Calculated properties

Co3NiSi4Y2 (space group C222); PET-OMat-S (machine-learned potential); bulk modulus 140 GPa
AlGe2Ni7 (space group I4/mmm); PET-OMat-S (machine-learned potential); bulk modulus 161 GPa
CoNi2Zn (space group P4/mmm); DFT-PBEsol; bulk modulus 196 GPa
AlCoPt (space group P-62m); EAM (force field); bulk modulus 151 GPa
BaCdNaSb (space group P-43m); DFT-PBEsol; bulk modulus 24 GPa
Ga3GeSr4 (space group Pmm2); SevenNet-0 (machine-learned potential); bulk modulus 28 GPa
Al2BaGeO6 (space group R-3); SevenNet-l3i5 (machine-learned potential); bulk modulus 106 GPa
CoFeNi6 (space group P4/mmm); DFT-PBEsol; bulk modulus 227 GPa
Au4Cd3Sc2 (space group P-3m1); DFT (r2SCAN); bulk modulus 101 GPa
IrGe (space group P63/mmc); DFT-PBEsol; bulk modulus 208 GPa
BaAl2Ga2O7 (space group P63/m), at 4.5 GPa; DFT (r2SCAN); bulk modulus 179 GPa
I4Rb2S (space group I4/mmm); DFT-PBEsol; bulk modulus 9 GPa
La3Mn2N3P2 (space group I4/mmm); MACE-MPA-0 (machine-learned potential); bulk modulus 152 GPa
MnPRh (space group P-62m); DFT (r2SCAN); bulk modulus 166 GPa; vs experimental value: bulk modulus 213.5 GPa (high-pressure X-ray diffraction)
Cs3FeO4 (space group I4/mmm); PET-OMat-S (machine-learned potential); bulk modulus 26 GPa
Cd3Cu4Rh (space group I4/mmm); hybrid DFT (HSE06); bulk modulus 97 GPa
WHfSiGe3 (space group C2); PET-OMat-S (machine-learned potential); bulk modulus 147 GPa
NaSbSe2 (space group C2/c), on the lattice of NaSbS2; DFT-PBEsol; bulk modulus 39 GPa
Zr4TiC2Se (space group P-6m2); MACE-MPA-0 (machine-learned potential); bulk modulus 133 GPa
C3CrHfTa2 (space group R3m); PET-OMat-S (machine-learned potential); bulk modulus 230 GPa
Pt7W (space group I4/mmm); EAM (force field); bulk modulus 242 GPa
C4SiTa2Zr (space group P3m1); PET-MAD-S 1.6 (machine-learned potential); bulk modulus 190 GPa
Cu2Se6Te (space group P-31m); DFT (r2SCAN); bulk modulus 73 GPa
Y3NbO7 (space group Pnma); MACE-MPA-0+D3(BJ) (machine-learned potential); bulk modulus 133 GPa